Within SevenNet-l3i5 (machine-learned potential), MgCoCuZn [Pmmm] is found to have a volume of 13.4 Å³/atom. Ba₃MgTa₂O₉ [P3̄m1] was studied in PET-OMAD-S (machine-learned potential), where its volume equals 13.5 Å³/atom. In experiments on it, the volume is 13.65 Å³/atom (diffraction). Hf₂TiW₃C₂ [P3m1] was studied in mBEEF, where its volume equals 14.5 Å³/atom. Mn4Ru8SbAs3 [Pm-3m] was studied in PET-OMat-S (machine-learned potential), where its volume equals 14.1 Å³/atom. InGa₄As₃P₂ [R3m] was studied in PET-OMat-S (machine-learned potential), where its volume equals 23.7 Å³/atom. Within rev-vdW-DF2, HfNbSnS₆ [Cm] is found to have a volume of 21.6 Å³/atom. WCu₈ [I4/mmm] was studied in PET-OMat-S (machine-learned potential), where its volume equals 12.4 Å³/atom. Within PET-OMat-S+D3(BJ) (machine-learned potential), NaCaLuH6 [P-6] (-0.8% biaxial strain in the (11-20) plane) is found to have a volume of 10.3 Å³/atom. Rh₄Zn₃Sn [I4/mmm] was studied in HSE06, where its volume equals 14.1 Å³/atom. Zr₅Cd₂C₃ [R3̄m] was studied in LDA, where its volume equals 16.4 Å³/atom. Within PBEsol, Au₂InGaS₄ [I4̄2m] is found to have a volume of 22.4 Å³/atom. Within SevenNet-l3i5 (machine-learned potential), RbKAuP [P2₁/m] is found to have a volume of 31.0 Å³/atom. Within PBEsol, Ga₈In₄AsPSb₁₀ [Cm] is found to have a volume of 29.3 Å³/atom. TiTa₂Mo [F4̄3m] was studied in PBEsol, where its volume equals 16.5 Å³/atom. Within r2SCAN, Pb₅SSe₄ [C2/m] (biaxially strained by +1% in the (001) plane) is found to have a volume of 29.3 Å³/atom. NbCr₃C₄ [Pm3̄m] was studied in PBEsol, where its volume equals 9.1 Å³/atom. Within HSE06, Y₂Fe₂In [Cmmm] (biaxially strained by -1.6% in the (010) plane) is found to have a volume of 20.3 Å³/atom. Within GFN1-xTB (tight binding), In₂Ga₃P₅ [Cm] (+1.2% [010] uniaxial strain) is found to have a volume of 23.8 Å³/atom. Within MACE-MPA-0 (machine-learned potential), TiV5W2 [I4/mmm] is found to have a volume of 14.4 Å³/atom. Ca₂Ni₆SnC [R3̄m] (biaxially strained by -1.2% in the (0001) plane) was studied in r2SCAN, where its volume equals 14.8 Å³/atom. Within r2SCAN, ZnInGaSnN₄ [Aem2] (Cm-ordered, unlike-pair fraction 100%) is found to have a volume of 13.5 Å³/atom. Within r2SCAN, Ru₂PdSi₂ [P4/mbm] is found to have a volume of 13.3 Å³/atom. Lu₂Co₃NiSi₄ [Ibam] (Ibam-ordered, unlike-pair fraction 50%) was studied in r2SCAN, where its volume equals 14.0 Å³/atom. Pt₃AuSn₈ [R3̄] (at 4.5 gigapascals) was studied in CHGNet 0.3.0 (machine-learned potential), where its volume equals 22.7 Å³/atom. CsRb2Ag3As2 [R-3m] (-3% biaxial strain in the (0001) plane) was studied in r2SCAN, where its volume equals 29.8 Å³/atom. Pb₄SO₇ [R3] was studied in PBEsol, where its volume equals 13.8 Å³/atom. Within PET-OMat-S (machine-learned potential), Cd₂Hg₃S₂Te₃ [Imm2] is found to have a volume of 26.3 Å³/atom. FePd₂PtNi₄ [Pmmm] was studied in PBEsol, where its volume equals 12.3 Å³/atom. Within r2SCAN, In₃S₄ [Fd3̄m] (-0.5% [001] uniaxial strain) is found to have a volume of 24.1 Å³/atom. In the lab, unstrained In3S4 (Fd-3m) shows a volume of 22.02 Å³/atom (diffraction). Within WC, SrCa₃O₄ [Pm3̄m] is found to have a volume of 14.5 Å³/atom. RhPt3 [Pm-3m] (-1.2% biaxial strain in the (001) plane) was studied in PET-OMat-S (machine-learned potential), where its volume equals 15.1 Å³/atom. MgGeAs2 [I-42d] (at 0.5 GPa) was studied in PBEsol, where its volume equals 24.4 Å³/atom.